First-principles data

| Formula | Symmetry | System | Theory | Remark | Result | lab value |
|---|---|---|---|---|---|---|
| Ir1 Ru1 Sc1 Zr1 | F$\bar{4}$3m | Hf$_{Sc}$ defect, 1/8 substitution | PET-OMAD-S (machine-learned potential) | - | energy of substitution 0.1 eV | - |
| MnBi2GeS6 | R3 | - | PBEsol+DMFT | not the ground state; doubtful: the result may owe much to the strain of another method's geometry | maximum long-time d-shell magnetic moment in the paramagnetic phase 3.656 μ_B; largest instantaneous d-electron local moment 3.836 μ_B | - |
| (110) ordered InAs$_{0.5}$Sb$_{0.5}$ surface | I$\bar{4}$2d | d$_{slab}$ = 11.2 Å | HSE06 | - | calculated lowest direct bandgap 1.183 eV | InAs0.5Sb0.5 (alloy, zinc blende, F-43m): band gap 0.11 eV (film, 5 K, magneto-infrared transmission) |
| Yb4As3 | I-43d | neutral Xe interstitial, 28-atom cell | MS2 | - | density of states within about 0.4 eV of the Fermi energy 0.345 states/eV per atom | - |